Computed values

formula; space group; system; expt.; theory; remark; result
Mn₅Pd intermetallic; P6̄2m; -; -; SevenNet-l3i5 (machine-learned potential); -; "C44 69.50 GPa; ν_H 0.373; speed of sound (longitudinal, polycrystalline) 6.510 km s⁻¹; polycrystalline shear wave velocity 2.929 km s⁻¹; Θ_D (elastic) 433.6 K"
WPt₃ intermetallic; R3̄m; -; -; MACE-MPA-0 (machine-learned potential); -; "C44 61.59 GPa; ν_H 0.369; speed of sound (longitudinal, polycrystalline) 4.265 km s⁻¹; polycrystalline shear wave velocity 1.943 km s⁻¹; Θ_D (elastic) 260.4 K"
Al₇AsP₂Sb₄; R3m; -; -; PET-MAD-S 1.6 (machine-learned potential); -; "C44 30.04 GPa; ν_H 0.267; empirical-model Hv 4.967 GPa; speed of sound (longitudinal, polycrystalline) 5.268 km s⁻¹; polycrystalline shear wave velocity 2.969 km s⁻¹; Θ_D (elastic) 332.6 K"
CLaSi₂V₂; P4/mmm; -; -; PET-MAD-S 1.6 (machine-learned potential); -; "C44 96.79 GPa; ν_H 0.212; speed of sound (longitudinal, polycrystalline) 6.720 km s⁻¹; polycrystalline shear wave velocity 4.062 km s⁻¹; Θ_D (elastic) 537.9 K"
Co₃Pd intermetallic; P6̄m2; -; -; PET-OMat-S (machine-learned potential); -; "C44 69.32 GPa; ν_H 0.301; speed of sound (longitudinal, polycrystalline) 5.455 km s⁻¹; polycrystalline shear wave velocity 2.909 km s⁻¹; Θ_D (elastic) 420.9 K"
Yb2PdAuSb2; P-4m2; -; -; r²SCAN; -; "C44 36.87 GPa; ν_H 0.309; speed of sound (longitudinal, polycrystalline) 3.494 km s⁻¹; polycrystalline shear wave velocity 1.837 km s⁻¹; Θ_D (elastic) 210.6 K"
cubic CsPbBr3; Pm-3m; -; C44 = 2.45 GPa (at 420 K, by inelastic neutron scattering, on a single crystal); PBEsol; -; "C44 4.05 GPa; ν_H 0.322; speed of sound (longitudinal, polycrystalline) 2.643 km s⁻¹; polycrystalline shear wave velocity 1.356 km s⁻¹; Θ_D (elastic) 131.8 K"
GdTlSe₂ (gadolinium thallium selenide); R3̄m; -; -; PBEsol; -; "C44 30.02 GPa; largest atomic spin magnetic moment 6.770 Bohr magnetons; ν_H 0.263; speed of sound (longitudinal, polycrystalline) 3.163 km s⁻¹; polycrystalline shear wave velocity 1.794 km s⁻¹; Θ_D (elastic) 194.9 K"
TiV₃Mn₈ intermetallic; P4̄m2; -; -; PET-OMat-S (machine-learned potential); -; "C44 71.73 GPa; ν_H 0.365; speed of sound (longitudinal, polycrystalline) 6.166 km s⁻¹; polycrystalline shear wave velocity 2.843 km s⁻¹; Θ_D (elastic) 416.1 K"
Sc4Co3; R-3m; -; -; SevenNet-0 (machine-learned potential); -; "C44 36.11 GPa; ν_H 0.352; speed of sound (longitudinal, polycrystalline) 4.941 km s⁻¹; polycrystalline shear wave velocity 2.361 km s⁻¹; Θ_D (elastic) 305.8 K"
LaRuCrSi₂ (lanthanum ruthenium chromium silicide); I4̄m2; -; -; PET-OMat-S (machine-learned potential); -; "C44 77.86 GPa; ν_H 0.261; speed of sound (longitudinal, polycrystalline) 5.507 km s⁻¹; polycrystalline shear wave velocity 3.131 km s⁻¹; Θ_D (elastic) 395.8 K"
monteponite (cadmium(II) oxide); -; -; Debye temperature = 255 K (NaCl type, 298 K, diffraction, X-ray Debye-Waller factors); LDA+U; -; "C44 47.25 GPa; ν_H 0.358; speed of sound (longitudinal, polycrystalline) 5.235 km s⁻¹; polycrystalline shear wave velocity 2.461 km s⁻¹; Θ_D (elastic) 354.3 K"
CoGePtSi; P4mm; on the lattice of PtTiGeSi; -; HSE06; doubtful: differences from other cells or methods may come from unequal k-meshes, smearings or other settings; C44 37.99 GPa
Ni₄CoCu₃O₈ (nickel cobalt copper oxide); R3̄m; -; -; CHGNet 0.3.0 (machine-learned potential); -; "C44 9.86 GPa; ν_H 0.437; speed of sound (longitudinal, polycrystalline) 5.679 km s⁻¹; polycrystalline shear wave velocity 1.904 km s⁻¹; Θ_D (elastic) 289.4 K"
NiAgAl₅ intermetallic; R3m; -; -; PET-OMat-S (machine-learned potential); -; "C44 29.61 GPa; ν_H 0.351; speed of sound (longitudinal, polycrystalline) 5.320 km s⁻¹; polycrystalline shear wave velocity 2.548 km s⁻¹; Θ_D (elastic) 341.6 K"
As₂Ba₃Ni₂O₁₂Sr; P4̄m2; -; -; CHGNet 0.3.0 (machine-learned potential); -; "C44 67.02 GPa; ν_H 0.312; speed of sound (longitudinal, polycrystalline) 6.073 km s⁻¹; polycrystalline shear wave velocity 3.172 km s⁻¹; Θ_D (elastic) 451.4 K"